CsCl-type cesium hydride (Pm3̄m, cubic) was studied in GGA-PBE, where its density equals 3.878 g/cm3, its average nearest-neighbor distance ⟨d_NN⟩ equals 3.340 Å, its unit-cell parameter a equals 3.856 Å and its mean distance between the hydrogen site and the 8 closest atoms equals 3.340 Å. Experimentally, it has a = 3.82 Å (powder, 100 K). Experimentally, CsH (Fm-3m) has a density of 3410 kg/m³ (298 K).